Calculated properties

hybrid DFT (HSE06) gives rhombohedral B5N2P2As (space group R3m, No. 160) an atomic volume of 9.7 Å^3/atom. DFT-LDA gives cubic LaOH (space group F-43m, No. 216) an atomic volume of 14.5 Å^3/atom. PET-MAD-S 1.6 (machine-learned potential) gives orthorhombic scandium niobate (ScNbO4) (space group Cmc21, No. 36) (+0.8% biaxial strain parallel to (001)) an E(ε) − E(0) of 1.502 meV/atom and a mean biaxial stress (tension positive) of 2.275 GPa. MS-B86bl predicts that tetragonal SrCoSi (space group P4/nmm, No. 129) has a ΔHf of -0.39 eV atom⁻¹. DFT (r2SCAN) gives tetragonal CrNi2Ag (space group P4/mmm, No. 123) (at a pressure of 10 GPa) a volumetric change of -4.605 %. DFT (r2SCAN) predicts that hexagonal V2Rh3Ir3 (space group P-6m2, No. 187) has a density of states within about 0.2 eV of the Fermi energy of 0.476 states/eV per atom. DFT (PBEsol) predicts that tetragonal LaCu2HgSi (space group I4mm, No. 107) (at the lattice parameters of LaZn2HgSi) (remark: without LO-TO splitting) has a top zone-centre optical mode of 303 cm⁻¹. DFT (PBEsol) gives triclinic CdHBr (space group P1, No. 1) (remark: doubtful) a lattice parameter c of 11.95 Å. SevenNet-0 (machine-learned potential) predicts that monoclinic PbLaO2F (space group P21/m, No. 11) has a G_VRH of 17.59 GPa, a Young's modulus (Voigt–Reuss–Hill average) of 45.59 GPa, a ν_VRH of 0.296, a polycrystalline longitudinal elastic wave velocity vl of 3.059 km/s, a speed of sound (shear waves, polycrystal) of 1.647 km/s and a Debye temperature from elastic wave velocities of 200.6 K. DFT (PBEsol) predicts that monoclinic AuAs (space group P21/m, No. 11) has a theoretical density of 12.17 g/cc, a ⟨dNN⟩ of 2.637 Å, a unit-cell parameter a of 4.044 Å, a b-axis lattice constant of 3.555 Å, a lattice parameter c of 5.333 Å and a β (conventional cell) of 104.6 °. PBEsol+SOC gives CdCuO2 (space group I-42d) a magnetic moment per atom of 0.23 μ_B/atom. r2SCAN+D3(BJ) predicts that alpha-zinc diphosphide (space group P43212, No. 96) (under +3% shear between [001] and [100]) has an average high-frequency dielectric constant of 9.031 and a static refractive index n(0) averaged over directions of 3.005. When unstrained ZnP2 (P41212) is measured, the refractive index is 3.115 (single crystal, at 632.8 nm, along c, 293 K). SG4 predicts that Rb2HgBi (space group Cmcm) has a density of states within about 0.2 eV of the Fermi energy of 0.587 states/eV per atom. DFT (r2SCAN) gives monoclinic Cr2InGaO6 (space group Pm, No. 6) (remark: doubtful: the cells may differ in a second way, such as a distortion that only some of them made, so their differences needn't come from the stated change) an atomic volume of 10.8 Å^3/atom. PET-OMat-S (machine-learned potential) predicts that rhombohedral Li3NbSeTe3 (space group R3m, No. 160) has a softest optical mode frequency at q = 0 (negative if unstable) of -94.07 cm⁻¹. DFT (r2SCAN) gives monoclinic Sr2CdPbS4 (space group P2/m, No. 10) a calculated energy band gap of 1.88 eV. SCAN gives trigonal Ge5Si2C (space group P3m1, No. 156) (+1.5% [11-20] uniaxial strain) a density of states within about 0.2 eV of the Fermi energy of 0.065 states/eV per atom. HSE06+D3(BJ) gives monoclinic InGaBr6 (space group C2, No. 5) an atomic volume of 28.5 Å^3/atom. hybrid DFT (HSE06) gives hexagonal magnesium boron nitride (Mg3BN3) (space group P63/mmc, No. 194) (-0.8% biaxial strain parallel to (10-10)) a lattice parameter c of 15.89 Å, a theoretical density of 2.433 g/cc, a ⟨dNN⟩ of 1.729 Å, a minimum first-shell coordination distance d_min of N of 1.334 Å, a distance from nitrogen to the furthest atom in its first coordination sphere of 2.040 Å and an out-of-plane strain normal to (10-10) of 0.704 %. Experimentally, Mg3BN3 (hexagonal, Mg3BN3(I), low-pressure phase, P63/mmc) has a density of 2.4 g/cm³ (calculated from lattice parameters). Experimentally, unstrained Mg3BN3 (P63/mmc) has a = 3.545, c = 16.035 Å (diffraction). MACE-MPA-0 (machine-learned potential) gives orthorhombic Ca2CdO3 (space group Immm, No. 71) a softest optical mode frequency at q = 0 (negative if unstable) of 114.6 cm⁻¹. PET-MAD-S 1.6 (machine-learned potential) predicts that monoclinic Sn5HgSe6 (space group C2/m, No. 12) has an atomic volume of 26.6 Å^3/atom. rVV10 gives Pb2Sb2STe4 (space group R3m) a G_VRH of 9.07 GPa, a Young's modulus (Voigt–Reuss–Hill average) of 24.95 GPa, an elastic stiffness constant C11 of 57.45 GPa, an elastic stiffness constant C12 of 25.75 GPa and an elastic stiffness constant C13 of 23.64 GPa. MS2 predicts that rhombohedral ScNbC2 (space group R-3m, No. 166) (remark: doubtful: it includes the strain energy of another functional's geometry) has a ΔHf of -0.68 eV atom⁻¹. DFT (r2SCAN) predicts that trigonal SrCoO2 (space group P3121, No. 152) has a theoretical density of 4.906 g/cc, a ⟨dNN⟩ of 2.052 Å, a unit-cell parameter a of 5.660 Å, a lattice parameter c of 6.535 Å and a mean nearest-neighbour (NN) distance of cobalt for a coordination number of 4 of 1.954 Å.